First-principles data

InOCl in Pmmn; LDA; theoretical energy gap: 2.37 eV
intermetallic Ni2CuGa3 in P-3m1, No. 164, cell parameters taken from Ni2CuAl3; mBEEF; theoretical energy gap: 0.00 eV
potassium mercury aluminum sulfide KHg2AlS4 in I222, No. 23, external pressure of 1 GPa; GGA-PBEsol; theoretical energy gap: 1.38 eV
stishovite (SiO2) in P4_2/mnm, No. 136; GGA-PBEsol; theoretical energy gap: 5.32 eV; vs experiment: optical gap 8.75 eV (single crystal, 290 K, optical absorption threshold)
rubidium magnesium antimonide RbMg4Sb3 in P4/mmm, No. 123, external pressure of 8 GPa; LC-ωPBE+SOC; theoretical energy gap: 4.47 eV
B2CTe in I-42d, No. 122; WC; theoretical energy gap: 0.21 eV
trirutile-type Bi2MgO6, uniaxial [001] strain of +2%; PBE0-1/3; theoretical energy gap: 2.25 eV; vs experiment: Bi2MgO6 (P42/mnm): band gap 1.8 eV (approximate, n-type conducting)
stannite SnHgCu2Te4; HLE16; theoretical energy gap: 0.16 eV
CMo2 in P-3m1, No. 164, biaxial ε_∥ = +1.5%, (10-10) plane; r²SCAN; theoretical energy gap: 0.00 eV; vs experiment: unstrained CMo2 (hexagonal, L'3 type, P63/mmc): band gap 0 eV (a metal, no gap)
Al2CaTe2Se2 in Pnc2, No. 30, cell parameters taken from SrAl2Te2Se2; PBE0; theoretical energy gap: 3.50 eV
silver cesium aluminum fluoride AgCs2AlF6 in Fm-3m, No. 225, cell parameters taken from AgTl2AlF6; r²SCAN; theoretical energy gap: 4.21 eV
LaSrPTe in R3m, No. 160; DSH; theoretical energy gap: 1.60 eV